{"formula": "Gd3Ni2", "sg": "C2/m, #12", "xc": "DFT-PBE", "largest atom-resolved magnetic moment [μ_B]": 7.04, "saturation magnetization [T]": 0.77, "unsigned degree of spin polarisation at EF [%]": 4, "min(E_non-FM) − EFM [meV per magnetic atom]": -1, "measured": "net moment = 4.2 μB/atom (at 5 K, by magnetisation, on a polycrystal)"}
{"formula": "LiFe2F6", "sg": "P321, #150", "xc": "r2SCAN+U", "largest atom-resolved magnetic moment [μ_B]": 4.08, "saturation magnetization [T]": 0.64, "min(E_non-FM) − EFM [meV per magnetic atom]": -17.8}
{"formula": "Ni2FeCl7", "sg": "C2/m, #12", "xc": "r2SCAN+rVV10", "largest atom-resolved magnetic moment [μ_B]": 3.92, "saturation magnetization [T]": 0.00, "min(E_non-FM) − EFM [meV per magnetic atom]": -10}
{"formula": "Rb2CrH4", "sg": "P4/mmm, #123", "xc": "DFT-r2SCAN", "largest atom-resolved magnetic moment [μ_B]": 2.64, "saturation magnetization [T]": 0.00, "min(E_non-FM) − EFM [meV per magnetic atom]": -29}
{"formula": "CeB2S", "sg": "P4/mmm, #123", "xc": "DFT-PBE", "largest atom-resolved magnetic moment [μ_B]": 0.99, "saturation magnetization [T]": 0.17, "unsigned degree of spin polarisation at EF [%]": 74, "min(E_non-FM) − EFM [meV per magnetic atom]": -2}
{"formula": "BaYCuCoO5", "sg": "P4mm, #99", "xc": "DFT-r2SCAN", "largest atom-resolved magnetic moment [μ_B]": 2.57, "saturation magnetization [T]": 0.00, "min(E_non-FM) − EFM [meV per magnetic atom]": -179}
{"formula": "MnHg7O2", "sg": "C2/m, #12", "xc": "DFT-r2SCAN", "largest atom-resolved magnetic moment [μ_B]": 2.99, "saturation magnetization [T]": 0.00, "unsigned degree of spin polarisation at EF [%]": 0.0, "min(E_non-FM) − EFM [meV per magnetic atom]": -10}
{"formula": "CsCrSnBi2", "sg": "Pm, #6", "xc": "DFT-r2SCAN", "largest atom-resolved magnetic moment [μ_B]": 3.15, "saturation magnetization [T]": 0.00, "unsigned degree of spin polarisation at EF [%]": 0.0, "min(E_non-FM) − EFM [meV per magnetic atom]": -231}
{"formula": "U4Pt2C3", "sg": "P4/mmm, #123", "xc": "DFT-PBE", "largest atom-resolved magnetic moment [μ_B]": 1.92, "saturation magnetization [T]": 0.45, "unsigned degree of spin polarisation at EF [%]": 65, "min(E_non-FM) − EFM [meV per magnetic atom]": 2}
{"formula": "Ca3Mn2O7", "sg": "I4/mmm, #139", "xc": "r2SCAN+U", "largest atom-resolved magnetic moment [μ_B]": 2.47, "saturation magnetization [T]": 0.00, "min(E_non-FM) − EFM [meV per magnetic atom]": -70}
{"formula": "FeSb2Se4", "sg": "C2/m", "xc": "r2SCAN+rVV10", "largest atom-resolved magnetic moment [μ_B]": 3.39, "saturation magnetization [T]": 0.00, "min(E_non-FM) − EFM [meV per magnetic atom]": -31}
{"formula": "CsRbCo2O5", "sg": "R3, #146", "xc": "DFT-r2SCAN", "largest atom-resolved magnetic moment [μ_B]": 2.64, "saturation magnetization [T]": 0.00, "min(E_non-FM) − EFM [meV per magnetic atom]": -576}
{"formula": "TlWF6", "sg": "R-3m", "xc": "DFT-HSE06", "largest atom-resolved magnetic moment [μ_B]": 0.44, "saturation magnetization [T]": 0.08}
{"formula": "BaFeBO4", "sg": "P63, #173", "xc": "r2SCAN+U+rVV10", "largest atom-resolved magnetic moment [μ_B]": 3.74, "saturation magnetization [T]": 0.00, "min(E_non-FM) − EFM [meV per magnetic atom]": -13}
{"formula": "Na2ThS3", "sg": "P63/mmc, #194", "xc": "r2SCAN+rVV10", "largest atom-resolved magnetic moment [μ_B]": 0.44, "saturation magnetization [T]": 0.09, "unsigned degree of spin polarisation at EF [%]": 38, "min(E_non-FM) − EFM [meV per magnetic atom]": 40.7}
{"formula": "NaBeCrF5", "sg": "C2/c", "xc": "r2SCAN+U", "largest atom-resolved magnetic moment [μ_B]": 3.07, "saturation magnetization [T]": 0.00, "min(E_non-FM) − EFM [meV per magnetic atom]": -1}